formula & symmetry & case & functional & remark & result & lab value \\
\hline
monoclinic Na$_2$SnS$_3$ & C2/m, #12 & - & r2SCAN+rVV10 & - & computed E$_{gap}$ 2.12 eV & - \\
rhombohedral Ho$_3$Mn$_2$Ni$_7$ & R$\bar{3}$m, #166 & double counting: fixed, bands: r2scan, kelvin: 600 & r2SCAN+DMFT at 600 K with a fixed double counting & - & relative change in ρ at one-tenth of the assumed scattering rate 8 %; paramagnetic PF (DMFT, 600 K) 0.4 μW/(cm K²); electronic thermal conductivity κ$_e$ in the paramagnetic state at 600 K from DMFT 10.6 W/(m·K) & - \\
tetragonal V$_2$O$_5$ & I4/mmm, #139 & - & r2SCAN+rVV10 & - & enthalpy of formation -2.44 eV/atom & V2O5 (Pmmn): formation enthalpy -373 kcal/mol (298 K) \\
orthorhombic Sc$_3$IrC$_4$ & Immm, #71 & - & DFT-r2SCAN & - & average volume per atom 11.6 A^3/atom & Sc3IrC4 (C2/m): volume 11.57 Å³/atom (diffraction) \\
orthorhombic RaCd$_2$Sb$_2$ & Pnma, #62 & temperature: 600, bands: hse06, carriers: electrons, doping: 19 & perturbation theory (r2SCAN) & - & optical dielectric constant (AMSET input) 14.5 & - \\
monoclinic U$_2$Re$_2$C$_3$ & C2/m, #12 & - & DFT-r2SCAN & - & maximum local magnetic moment 1.43 Bohr magnetons; magnetization 0.00 T; Fermi-level spin polarization magnitude 0.00 %; energy advantage of parallel spin alignment over the best alternative arrangement -35 meV per magnetic atom & - \\
Ca4SnTe5 & R-3m & - & DFT-HSE06 & - & computed minimum direct band gap 2.00 eV & - \\
trigonal Ga$_4$Sb$_3$Se$_4$ & P312, #149 & - & r2SCAN+rVV10 & - & magnetic moment per atom 0.00 μ_B/atom & - \\
BeSiSe3 & Cc & pair: Be Si & a learned potential & - & lowest energy to swap two atoms with a machine-learned force field (MLFF-optimized cells, not reoptimized by DFT) 0.81 eV; machine-learned potential energy difference, lowest competing ordering minus the given structure, in cells relaxed by that potential and not by DFT (smallest cells, or any size if clearly below that structure) -1 meV/atom & - \\
orthorhombic GeSeS & Pnna, #52 & - & vdW-DF-cx & - & enthalpy of formation -0.26 eV/atom & - \\
hexagonal LiV$_3$B$_8$ & P6/mmm, #191 & - & DFT-r2SCAN & - & theoretical density 4.20 g/cm³; energy relative to competing phases 23 meV/atom; E$_{coh}$ 6.06 eV/atom; electronic density of states at the Fermi level N(E$_F$) 0.28 per eV per atom & - \\
orthorhombic K$_2$B$_2$S$_5$ & Aea2, #41 & - & DFT-HSE06 & - & magnetic moment per atom 0.00 μ_B/atom & - \\
orthorhombic K$_2$SnCl$_2$F$_2$ & Pnma, #62 & - & r2SCAN+rVV10 & - & bulk modulus B$_0$ 21 GPa & - \\
tetragonal Sr$_2$TiGeO$_6$ & P4/mmm, #123 & - & r2SCAN+rVV10 & - & average volume per atom 11.4 A^3/atom & - \\
orthorhombic Cs$_2$CuSbSe$_4$ & Fddd, #70 & - & DFT-r2SCAN & - & modulus of rigidity 6 GPa; Young's modulus 16 GPa & - \\
tetragonal Mn$_5$SiB$_2$ & I4/mcm, #140 & (102) slab & DFT-r2SCAN & - & work function φ 4.37 eV & - \\
tetragonal MnCrVO$_6$ & P4$_2$nm, #102 & - & r2SCAN+U & - & theoretical density 4.89 g/cm³; energy relative to competing phases 42 meV/atom & - \\
monoclinic Cs$_2$S$_2$O$_5$ & P2$_1$/m, #11 & (101) slab & r2SCAN+rVV10 & - & γ$_{surf}$ 0.29 J m-2 & - \\
monoclinic Li$_2$NiHfO$_4$ & P2/c, #13 & - & r2SCAN+U & - & average volume per atom 9.7 A^3/atom & - \\
WSeS & Pnnm & - & DFT-HSE06 & - & computed minimum direct band gap 1.92 eV & WSeS (alloy, P63/mmc): optical gap 1.77 eV (1 layer, micro-photoluminescence peak) \\
tetragonal YPd$_2$Au & P4/mmm, #123 & - & r2SCAN+rVV10 & - & magnetic moment per atom 0.00 μ_B/atom & - \\
Hf2Zr2C3Cl2 & P-3m1 & - & r2SCAN+D4 & - & modulus of rigidity 43 GPa; Young's modulus 107 GPa & - \\
BaSrCu4O8 & Cmmm & - & DFT-HSE06 & - & average volume per atom 14.9 A^3/atom & - \\
monoclinic Ca$_4$LaBiTa$_2$O$_{12}$ & P2$_1$, #4 & - & DFT-r2SCAN & - & modulus of rigidity 64 GPa; Young's modulus 166 GPa & - \\
tetragonal Rb$_2$PtC$_2$ & P4$_1$22, #91 & - & DFT-r2SCAN & - & theoretical density 4.93 g/cm³; energy relative to competing phases 17 meV/atom; E$_{coh}$ 4.62 eV/atom & - \\
CaAg2Sc2V2SiO12 & I41/acd & temperature: 300 & Boltzmann equation in r2SCAN & - & mode-averaged phonon linewidth normalized by frequency at 300 K with the r2SCAN meta-GGA 3.9 %; proportion of κ$_L$ due to wave-like phonon tunnelling at 300 K (Boltzmann equation, r2SCAN) 59.21 % & - \\
CsGaBr4 & Pna21 & - & DFT-r2SCAN & - & bulk modulus B$_0$ 9 GPa & - \\
rhombohedral Al$_3$V$_8$(BO$_3$)$_{11}$ & R32, #155 & - & DFT-r2SCAN & the magnetic order is undecided & maximum local magnetic moment 1.59 Bohr magnetons; magnetization 0.39 T; energy advantage of parallel spin alignment over the best alternative arrangement 0.0 meV per magnetic atom & - \\
triclinic MoO$_3$ & P$\bar{1}$, #2 & - & DFT-r2SCAN & - & average volume per atom 13.4 A^3/atom & MoO3 (Pnma): volume 12.69 Å³/atom (diffraction) \\
InSnTe2 & R-3m & - & r2SCAN+rVV10 & - & theoretical density 6.62 g/cm³; energy relative to competing phases 40 meV/atom; E$_{coh}$ 3.10 eV/atom; electronic density of states at the Fermi level N(E$_F$) 0.43 per eV per atom & - \\
monoclinic RbTlCdSe$_3$ & Cc, #9 & - & r2SCAN+rVV10 & - & theoretical density 5.52 g/cm³; energy relative to competing phases 1 meV/atom; E$_{coh}$ 2.89 eV/atom & - \\
orthorhombic Sr$_2$CeO$_4$ & Pbam, #55 & (110) slab & DFT-r2SCAN & - & γ$_{surf}$ 1.05 J m-2 & - \\